- Pd13B2 (P-1): r2SCAN (remark: metallic, and in good metals electrons carry most of the heat) bulk over shear modulus 4.15, longitudinal sound speed 4.56 km/s, transverse sound speed 1.95 km/s, mean sound speed 2.20 km/s, Debye temperature 271 K, minimum lattice thermal conductivity 0.81 W/(m K)
- LaZr9O20 (P1): r2SCAN bulk over shear modulus 2.73, longitudinal sound speed 7.08 km/s, transverse sound speed 3.51 km/s, mean sound speed 3.94 km/s, Debye temperature 514 K, minimum lattice thermal conductivity 1.5 W/(m K)
- Y2MoO4(SeO3)2 (P-1): r2SCAN bulk over shear modulus 1.87, longitudinal sound speed 5.37 km/s, transverse sound speed 3.00 km/s, mean sound speed 3.34 km/s, Debye temperature 418 K, minimum lattice thermal conductivity 1.1 W/(m K)
- SrIrGe2Si (I4mm): r2SCAN (remark: metallic, and in good metals electrons carry most of the heat) bulk over shear modulus 1.95, longitudinal sound speed 4.63 km/s, transverse sound speed 2.56 km/s, mean sound speed 2.85 km/s, Debye temperature 315 K, minimum lattice thermal conductivity 0.75 W/(m K)
- MgAg2Al (P4/mmm): r2SCAN (remark: metallic, and in good metals electrons carry most of the heat) bulk over shear modulus 2.40, longitudinal sound speed 4.58 km/s, transverse sound speed 2.37 km/s, mean sound speed 2.65 km/s, Debye temperature 307 K, minimum lattice thermal conductivity 0.79 W/(m K)
- Mg3Pd4Ga (I4/mmm): r2SCAN (remark: metallic, and in good metals electrons carry most of the heat) bulk over shear modulus 4.57, longitudinal sound speed 4.41 km/s, transverse sound speed 1.81 km/s, mean sound speed 2.05 km/s, Debye temperature 246 K, minimum lattice thermal conductivity 0.72 W/(m K)
- RhPdCu (P4/nmm): r2SCAN (remark: metallic, and in good metals electrons carry most of the heat) bulk over shear modulus 2.71, longitudinal sound speed 5.17 km/s, transverse sound speed 2.57 km/s, mean sound speed 2.88 km/s, Debye temperature 361 K, minimum lattice thermal conductivity 1.0 W/(m K)
- Cs2SeI4 (I4/mmm): r2SCAN+rVV10 bulk over shear modulus 1.70, longitudinal sound speed 2.06 km/s, transverse sound speed 1.18 km/s, mean sound speed 1.31 km/s, Debye temperature 106 K, minimum lattice thermal conductivity 0.18 W/(m K)
- Mn2Ir (Pnma): r2SCAN (remark: metallic, and in good metals electrons carry most of the heat) bulk over shear modulus 1.55, longitudinal sound speed 4.93 km/s, transverse sound speed 2.90 km/s, mean sound speed 3.22 km/s, Debye temperature 399 K, minimum lattice thermal conductivity 1.0 W/(m K)
- Cu2HfTe2Se (C2/m): r2SCAN bulk over shear modulus 1.82, longitudinal sound speed 3.21 km/s, transverse sound speed 1.81 km/s, mean sound speed 2.01 km/s, Debye temperature 207 K, minimum lattice thermal conductivity 0.45 W/(m K)
- Mo5C2 (C2/c): r2SCAN (remark: metallic, and in good metals electrons carry most of the heat) bulk over shear modulus 2.36, longitudinal sound speed 7.11 km/s, transverse sound speed 3.70 km/s, mean sound speed 4.14 km/s, Debye temperature 525 K, minimum lattice thermal conductivity 1.5 W/(m K)
- HfPtAu (I4mm): r2SCAN (remark: metallic, and in good metals electrons carry most of the heat) bulk over shear modulus 2.63, longitudinal sound speed 4.02 km/s, transverse sound speed 2.02 km/s, mean sound speed 2.26 km/s, Debye temperature 259 K, minimum lattice thermal conductivity 0.66 W/(m K)
- Sc2Pd4GaSi (Amm2): r2SCAN (remark: metallic, and in good metals electrons carry most of the heat) bulk over shear modulus 2.62, longitudinal sound speed 5.24 km/s, transverse sound speed 2.64 km/s, mean sound speed 2.96 km/s, Debye temperature 348 K, minimum lattice thermal conductivity 0.91 W/(m K)
- Tl9SmTe6 (I4/m): r2SCAN+rVV10 bulk over shear modulus 1.92, longitudinal sound speed 2.44 km/s, transverse sound speed 1.35 km/s, mean sound speed 1.51 km/s, Debye temperature 140 K, minimum lattice thermal conductivity 0.28 W/(m K)
- Zr3Ni2Zn3 (P-62m): r2SCAN (remark: metallic, and in good metals electrons carry most of the heat) bulk over shear modulus 3.15, longitudinal sound speed 4.92 km/s, transverse sound speed 2.32 km/s, mean sound speed 2.61 km/s, Debye temperature 304 K, minimum lattice thermal conductivity 0.81 W/(m K)
- Sr2RhPdGa4 (Amm2): r2SCAN (remark: metallic, and in good metals electrons carry most of the heat) bulk over shear modulus 2.14, longitudinal sound speed 3.88 km/s, transverse sound speed 2.08 km/s, mean sound speed 2.32 km/s, Debye temperature 249 K, minimum lattice thermal conductivity 0.58 W/(m K)
- ZnInGa5 (P4/mmm): r2SCAN (remark: metallic, and in good metals electrons carry most of the heat) bulk over shear modulus 6.18, longitudinal sound speed 3.16 km/s, transverse sound speed 1.15 km/s, mean sound speed 1.31 km/s, Debye temperature 145 K, minimum lattice thermal conductivity 0.42 W/(m K)
- Zr2Ru6C (Fm-3m): r2SCAN (remark: metallic, and in good metals electrons carry most of the heat) bulk over shear modulus 2.16, longitudinal sound speed 6.35 km/s, transverse sound speed 3.40 km/s, mean sound speed 3.80 km/s, Debye temperature 467 K, minimum lattice thermal conductivity 1.3 W/(m K)
- InGaSeS2 (Cmc21): r2SCAN+rVV10 bulk over shear modulus 1.80, longitudinal sound speed 3.78 km/s, transverse sound speed 2.14 km/s, mean sound speed 2.38 km/s, Debye temperature 248 K, minimum lattice thermal conductivity 0.55 W/(m K)
- PdSnTe (P213): r2SCAN (remark: metallic, and in good metals electrons carry most of the heat) bulk over shear modulus 2.52, longitudinal sound speed 3.99 km/s, transverse sound speed 2.03 km/s, mean sound speed 2.28 km/s, Debye temperature 236 K, minimum lattice thermal conductivity 0.54 W/(m K)
- TiAs2-type HfSb2: r2SCAN (remark: metallic, and in good metals electrons carry most of the heat) bulk over shear modulus 1.66, longitudinal sound speed 4.09 km/s, transverse sound speed 2.36 km/s, mean sound speed 2.62 km/s, Debye temperature 270 K, minimum lattice thermal conductivity 0.58 W/(m K)
- Y2Pt3AuGe4 (P-4m2): r2SCAN (remark: metallic, and in good metals electrons carry most of the heat) bulk over shear modulus 4.59, longitudinal sound speed 4.00 km/s, transverse sound speed 1.64 km/s, mean sound speed 1.86 km/s, Debye temperature 208 K, minimum lattice thermal conductivity 0.57 W/(m K)
- GdOs2CP (Cmcm): r2SCAN (remark: metallic, and in good metals electrons carry most of the heat) bulk over shear modulus 2.76, longitudinal sound speed 5.09 km/s, transverse sound speed 2.52 km/s, mean sound speed 2.82 km/s, Debye temperature 341 K, minimum lattice thermal conductivity 0.93 W/(m K)
- Ni3Cu (I4/mmm): r2SCAN (remark: metallic, and in good metals electrons carry most of the heat) bulk over shear modulus 2.34, longitudinal sound speed 5.89 km/s, transverse sound speed 3.07 km/s, mean sound speed 3.44 km/s, Debye temperature 464 K, minimum lattice thermal conductivity 1.4 W/(m K)
- BaMgIrGa2 (P4/mmm): r2SCAN (remark: metallic, and in good metals electrons carry most of the heat) bulk over shear modulus 1.79, longitudinal sound speed 4.32 km/s, transverse sound speed 2.44 km/s, mean sound speed 2.72 km/s, Debye temperature 282 K, minimum lattice thermal conductivity 0.62 W/(m K)
- Fe4Co4Ni5 (I4/m): r2SCAN (remark: metallic, and in good metals electrons carry most of the heat) bulk over shear modulus 2.41, longitudinal sound speed 6.00 km/s, transverse sound speed 3.10 km/s, mean sound speed 3.47 km/s, Debye temperature 464 K, minimum lattice thermal conductivity 1.4 W/(m K)
- AgZr3S6 (R-3): r2SCAN (remark: metallic, and in good metals electrons carry most of the heat) bulk over shear modulus 2.01, longitudinal sound speed 4.34 km/s, transverse sound speed 2.37 km/s, mean sound speed 2.65 km/s, Debye temperature 280 K, minimum lattice thermal conductivity 0.64 W/(m K)
- LaSc2Te4 (Cmcm): r2SCAN+rVV10 (remark: metallic, and in good metals electrons carry most of the heat) bulk over shear modulus 2.11, longitudinal sound speed 3.95 km/s, transverse sound speed 2.13 km/s, mean sound speed 2.38 km/s, Debye temperature 228 K, minimum lattice thermal conductivity 0.47 W/(m K)
- Fe2CoNi9 (P4/mmm): r2SCAN (remark: metallic, and in good metals electrons carry most of the heat) bulk over shear modulus 2.14, longitudinal sound speed 6.18 km/s, transverse sound speed 3.31 km/s, mean sound speed 3.70 km/s, Debye temperature 499 K, minimum lattice thermal conductivity 1.5 W/(m K)
- Cu4MnS5 (I-4): r2SCAN (remark: metallic, and in good metals electrons carry most of the heat) bulk over shear modulus 4.56, longitudinal sound speed 4.85 km/s, transverse sound speed 2.00 km/s, mean sound speed 2.26 km/s, Debye temperature 258 K, minimum lattice thermal conductivity 0.72 W/(m K)
- MgSiO3 (Pbca): r2SCAN bulk over shear modulus 1.38, longitudinal sound speed 8.18 km/s, transverse sound speed 4.96 km/s, mean sound speed 5.48 km/s, Debye temperature 748 K, minimum lattice thermal conductivity 2.1 W/(m K); vs lab value: longitudinal speed of sound = 8.06 km/s (enstatite, 298 K, isotropic average from elastic moduli), transverse speed of sound = 4.85 km/s (enstatite), mean speed of sound = 5.376 km/s (measured elastic constants), Debye temperature = 731 K (enstatite, from elastic constants, from room-temperature mean sound velocity)
- FeSiF6 (P-1): r2SCAN+U bulk over shear modulus 1.29, longitudinal sound speed 4.38 km/s, transverse sound speed 2.71 km/s, mean sound speed 2.99 km/s, Debye temperature 394 K, minimum lattice thermal conductivity 1.1 W/(m K)